Calculated properties

AlGa2N3 (space group Cmc21) by HSE06 → theoretical min. direct gap 4.02 eV [measured: AlGa2N3 (alloy, P63mc): band gap = 4.09 eV (film, photoluminescence peak)]